First-principles data

Compound	Space group	System	Functional	Cell volume per atom [Å³/atom]	experiment
Ga<sub>3</sub>Al<sub>2</sub>Bi<sub>3</sub>Sb<sub>2</sub>	C2	-	BEEF-vdW	32.8	-
Cd<sub>7</sub>S<sub>5</sub>Se<sub>2</sub>	R3m	-	Stillinger-Weber (force field)	25.6	-
Cu<sub>2</sub>Ga<sub>2</sub>Se<sub>3</sub>S	C2	-	hybrid DFT (HSE06)	21.3	-
BaPt<sub>2</sub>As	I-42d	-1% uniaxial strain along [110]	DFT-PBEsol	27.0	-
Co4Rh	I4/m	+2% biaxial strain in the (001) plane	SevenNet-l3i5 (machine-learned potential)	11.5	-
Al<sub>3</sub>BN<sub>4</sub>	P-43m	-	DFT (LDA)	9.0	-
MoWN	Pmmn	-	MS-B86bl	12.0	-
Al<sub>2</sub>Si<sub>2</sub>AsP	Cm	-	PET-OMAD-S (machine-learned potential)	21.2	-
Zr<sub>6</sub>PtSb<sub>2</sub>	P-62m	+3.6% biaxial strain in the (11-20) plane	SevenNet-l3i5 (machine-learned potential)	22.9	-
CdHg<sub>3</sub>ZnS<sub>5</sub>	R3m	at 1 GPa	PET-OMat-S (machine-learned potential)	24.9	-
Cu<sub>2</sub>InBS<sub>4</sub>	I-4	-	DFT (LDA)	16.5	-
TaP	I4<sub>1</sub>md	+0.8% biaxial strain in the (001) plane	Hartree-Fock+SOC	16.6	-
Mg6In2N	P4/mmm	-	MACE-MPA-0 (machine-learned potential)	19.2	-
MoAg<sub>8</sub>	I4/mmm	-	DFT-PBEsol	16.7	-
Cs<sub>5</sub>K<sub>3</sub>S<sub>2</sub>Se<sub>2</sub>	Cm	+1.2% uniaxial strain along [100]	DFT (r2SCAN)	43.7	-
V<sub>2</sub>B<sub>3</sub>	Cmcm	+2% biaxial strain in the (001) plane	MACE-MPA-0 (machine-learned potential)	8.6	unstrained V2B3 (Cmcm): volume = 8.41 Å³/atom (diffraction)